magnesium tin oxide (MgSn2O3) (space group P4/nmm) by DFT (PBE) (remark: doubtful: it includes the strain energy of another functional's geometry) -> E_f -1.6 eV per atom
delta-NbN by WC -> near-Fermi-level density of states (DOS, window half-width ≈ 0.2 eV) 0.477 states/eV per atom, ⟨v_F⟩ 8.562 10⁵ m/s
La2AsF2Cl (space group P4mm) by DFT (PBE) -> incompressibility 66 GPa
epsilon-InSe by r2SCAN+D4 -> energy difference ΔE with respect to the P63/mmc phase -0.04 meV atom⁻¹
vanadium iron nitride (VFeN2) (space group P-4m2), uniaxial [100] strain of -3%, laterally clamped by DFT (PBEsol) -> near-Fermi-level density of states (DOS, window half-width ≈ 0.2 eV) 0.794 states/eV per atom, ⟨v_F⟩ 2.289 10⁵ m/s, spin polarization around the Fermi energy -1.94 %, maximum local spin moment 0.210 Bohr magnetons, uniaxial tensile stress (negative in compression) -10.76 GPa
yttrium aluminum silicide (YAl2Si2) (space group P-3m1) by DFT (PBEsol) -> mean atomic volume 20 Å^3/atom [experiment: volume 20.06 Å³/atom (diffraction)]
CoNiB (space group Fmmm) by revTPSS -> near-Fermi-level density of states (DOS, window half-width ≈ 0.2 eV) 0.799 states/eV per atom, spin polarization around the Fermi energy -25.47 %, maximum local spin moment 0.743 Bohr magnetons
Sr2Pd5Cd5 (space group P-6m2), +2.4% biaxial strain in the (0001) plane by DFT (PBE) -> strain along the (0001) plane normal -1.877 %
sodium iron hydride (NaFeH4) (space group Cmmm) by r2SCAN+rVV10 -> near-Fermi-level density of states (DOS, window half-width ≈ 0.2 eV) 0.418 states/eV per atom, spin polarization around the Fermi energy -87.19 %, maximum local spin moment 2.073 Bohr magnetons
FeCoPtNi intermetallic (space group Pmmm), (001) plane strained biaxially by +0.8% by SCAN -> near-Fermi-level density of states (DOS, window half-width ≈ 0.2 eV) 0.446 states/eV per atom, ⟨v_F⟩ 4.884 10⁵ m/s, spin polarization around the Fermi energy -31.02 %, maximum local spin moment 3.234 Bohr magnetons
lead zinc sulfide (PbZnS2) (space group R3m) by DFT (PBE) -> theoretical VBM–CBM gap 0.6 eV
Be2KBO3F2 (space group R32), at a pressure of 5 GPa by GW (G0W0@PBE) -> theoretical direct gap E_g,dir 10.48 eV [experiment: Be2KBO3F2 (R32) at ambient pressure: optical gap 8.43 eV (UV absorption edge)]
barium bismuth niobium oxide (Ba2BiNbO6) (space group P4/mmm) by DFT (PBEsol) -> mean atomic volume 16 Å^3/atom
Li4TeO5 (space group P-1), (010) plane strained biaxially by -4.5% by DFT (PBE) -> electron effective mass 0.70 m0
tungsten silicide (W5Si3) (space group I4/mcm), -1% uniaxial deformation along [001] by DFT (PBEsol) -> near-Fermi-level density of states (DOS, window half-width ≈ 0.4 eV) 0.544 states/eV per atom, total energy per atom referenced to zero strain 1.657 meV atom⁻¹, uniaxial tensile stress (negative in compression) -3.634 GPa
ZrMo3Fe3Ge6 (space group Cmm2) by revTPSS (remark: not the ground state; doubtful: it includes the strain energy of another functional's geometry) -> E_f -0.3 eV per atom